Crystal & Space group & Case & Method & Transverse acoustic velocity vT in polycrystalline form [km/s] & Elastic Debye temperature θD [K] & measured \\
\hline
HfGeSi4N8 & Pm & - & DFT-PBEsol & 2.862 & 425.0 & - \\
ZrSi₃O₈ & P2/m & - & DFT-r2SCAN & 6.029 & 958.5 & - \\
intermetallic TiNi₂Zn & Pmmm & - & optB88-vdW & 2.763 & 397.5 & - \\
CuBa₂TeO₆ & I4/mmm & - & DFT-PBEsol & 2.330 & 328.2 & - \\
ordered Si₀.₅Ge₀.₅ & Imm2 & - & r2SCAN+rVV10 & 3.999 & 475.4 & - \\
iridium oxide & Pa3̄ & - & DFT-r2SCAN & 3.500 & 545.5 & - \\
Al₃PAs₂ & Imm2 & constrained to the Ga₃PAs₂ lattice & DFT (LDA) & 3.641 & 434.8 & - \\
In₃PAsSb & Imm2 & - & r2SCAN+D3(BJ) & 2.253 & 243.1 & - \\
intermetallic PtNiCu₂ & C2/m & - & DFT-PBE & 2.359 & 337.8 & - \\
ScInAlN₃ (scandium indium aluminum nitride) & P3m1 & P3m1 ordering, 25% unlike pairs & PET-OMAD-S (machine-learned potential) & 4.557 & 684.0 & - \\
LuYTa₂O₈ (lutetium yttrium tantalum oxide) & C2 & - & DFT-r2SCAN & 3.011 & 436.7 & - \\
InN & F-43m & - & PET-OMat-S (machine-learned potential) & 2.886 & 380.1 & InN (P63mc): Debye temperature 660 K (298 K) \\
ordered In₀.₅Al₀.₅As₀.₅P₀.₅ & Pmm2 & - & DFT-PBEsol & 2.856 & 328.6 & - \\
NaNbO3 & Pm-3m & - & DFT-PBE & 4.893 & 696.7 & - \\
NiSi & Pmmn & - & DFT-PBEsol & 3.497 & 519.3 & NiSi (Pnma): Debye temperature 497 K (single crystal, calorimetric, T^3 term of the low-temperature specific heat) \\
ordered In₀.₅Al₀.₅P₀.₅Sb₀.₅ & Pmm2 & - & DFT-PBEsol & 2.545 & 281.8 & - \\